First-principles data

DFT-r2SCAN gives BaIr2Tl5 (Immm) (at 1.5 GPa) an a-axis lattice constant of 4.445 Å, a cell parameter along the b axis of 7.932 Å, a lattice constant c of 11.59 Å, a density of 12.54 g/cm³, an average nearest-neighbor distance of 2.797 Å and a shortest bond length from Ir to its first coordination sphere of 2.614 Å.
SG4 gives Mg6Co4ZnCdSi4 (Cm) (on the lattice of Mg6Ir4ZnCdSi4) a calculated Eg of 0.00 eV.
DFT-r2SCAN gives Co4RhNiAl6 (Imm2) (-0.5% uniaxial strain along [001]) a total magnetic moment per atom of 0.19 Bohr magnetons per atom.
DFT-PBEsol gives CeCoSb2 (P4/nmm) (-0.8% biaxial strain in the (110) plane) an a-axis lattice constant of 4.306 Å, a lattice constant c of 9.286 Å, a density of 8.535 g/cm³, an average nearest-neighbor distance of 2.792 Å, a shortest bond length from Co to its first coordination sphere of 2.545 Å and a maximum first-shell bond length around cobalt of 2.545 Å.
GW (G0W0@r2SCAN) predicts that ordered GeSe0.25Te0.75 (Pmc21) (+3% biaxial strain in the (001) plane) has a calculated Eg of 0.76 eV.
SevenNet-0 (machine-learned potential) gives Sc4ZrO (C2/c) (+3% uniaxial strain along [100]) a cell volume per atom of 19.4 A^3/atom.
DFT-HSE06 predicts that Nb3Ta2Mo4 (P-3m1) has a cell volume per atom of 16.6 A^3/atom.
r2SCAN+rVV10 gives Hf3Pt5 (Pbam) a calculated Eg of 0.00 eV.
DFT-HSE06 predicts that Ti3Si5C8 (P3m1) (+2% biaxial strain in the (11-20) plane) has a calculated direct band gap of 1.357 eV, an energy relative to the unstrained structure of 12.05 meV/atom and a direction-averaged in-plane stress σip (positive for tension) of 8.589 GPa.
HSE06+BSE gives PbZrO3 (R-3c) (+4.5% shear strain between [1-100] and [0001]) a R(589 nm) of 20.27 % and a RI at 589 nm of 2.638. As measured, unstrained PbZrO3 (Pbam) has a refractive index of 2.18 (at 589 nm, middle principal value).
DFT-PBEsol gives Zn6SSe2Te3 (Pm) (+3% biaxial strain in the (001) plane, other dimensions held) an average nearest-neighbor distance of 2.493 Å, a shortest bond length from Te to its first coordination sphere of 2.617 Å and a maximum first-shell bond length around tellurium of 2.714 Å.
DFT-PBEsol gives HgZn4S2Te3 (Cm) a cell volume per atom of 25.3 A^3/atom.
DFT-PBEsol gives ordered Sr0.25Ca0.75Po (Pm-3m) (+1% biaxial strain in the (110) plane) a cell volume per atom of 35.4 A^3/atom.
DFT-HSE06 predicts that SrPtCuZn (R3m) has a density of states within about 0.2 eV of the Fermi energy of 0.310 states/eV per atom, an average band velocity magnitude at EF of 7.401 10⁵ m/s, a G_VRH of 25.69 GPa, an E_Hill of 67.41 GPa, an elastic tensor component C11 of 132.4 GPa and an elastic tensor component C12 of 64.02 GPa.
DFT (LDA) gives CsCa2BiO5 (Immm) (remark: doubtful: it includes the strain energy of another functional's geometry) a formation enthalpy of -2.09 eV per atom.
HSE06+D3(BJ) gives HfTiVSe6 (Cm) (+3% uniaxial strain along [010]) a total magnetic moment per atom of 0.16 Bohr magnetons per atom.
DFT-PBEsol predicts that monoclinic CdSiO3 (-1% uniaxial strain along [010]) has a static εr of 8.8.
r2SCAN+SOC gives Ni2AuIn2 (P3m1) (at 8 GPa) a calculated Eg of 0.00 eV.
r2SCAN+D3(BJ)-ATM gives C11H15AgCl2N2O2 (P1) a calculated Eg of 0.91 eV.
DFT-PBEsol gives FeCo9Pd2 (P3m1) a density of states within about 0.4 eV of the Fermi energy of 0.994 states/eV per atom, a DOS spin polarization near EF of -51.06 %, a G_VRH of 82.94 GPa, an E_Hill of 221.9 GPa, an elastic tensor component C11 of 373.0 GPa and an elastic tensor component C12 of 186.4 GPa.
DFT-r2SCAN predicts that InAl2B2BiSb4 (Imm2) (+0.75% shear strain between [001] and [100]) has an average nearest-neighbor distance of 2.466 Å, a shortest bond length from Bi to its first coordination sphere of 2.699 Å and a maximum first-shell bond length around bismuth of 2.824 Å.
DFT-HSE06 gives double perovskite LiLa2RuO6 (-2% uniaxial strain along [100]) a calculated Eg of 2.25 eV.
DFT-r2SCAN gives YPt5 (Cm) a density of states within about 0.4 eV of the Fermi energy of 0.811 states/eV per atom.
r2SCAN+rVV10 gives TiTaSe4 (C2/m) (on the lattice of HfTaSe4) an average nearest-neighbor distance of 2.592 Å and an average distance from the Ti site to its 6 nearest neighbors of 2.590 Å.
AM05 gives Fe3PtNi2 (Cmmm) a total magnetic moment per atom of 1.61 Bohr magnetons per atom.
optPBE-vdW gives Ba2TiSnO6 (P4/mmm) a cell volume per atom of 13.9 A^3/atom.
DFT-HSE06 gives MgTaOs2 (P4/mmm) a B0 of 216 GPa.
DFT-PBEsol gives Ca3SnSe4 (P4/mmm) a cell volume per atom of 25.8 A^3/atom.
DFT (LDA) gives NiVGe (I4/mmm) a density of states within about 0.2 eV of the Fermi energy of 0.933 states/eV per atom.
DFT (LDA) gives C40 TiSi2 (P6222) (at 4.5 GPa) a calculated Eg of 0.00 eV. In experiments on TiSi2 (Fddd) at ambient pressure, the band gap is 0 eV (a metal, no gap).
DFT-r2SCAN predicts that SrAg6As2 (P4/mmm) (at 12 GPa) has a density of states within about 0.2 eV of the Fermi energy of 0.324 states/eV per atom.
MACE-MPA-0 (machine-learned potential) predicts that NiAu2 (Cmmm) (Cmmm order) has a formation enthalpy of 0.11 eV per atom.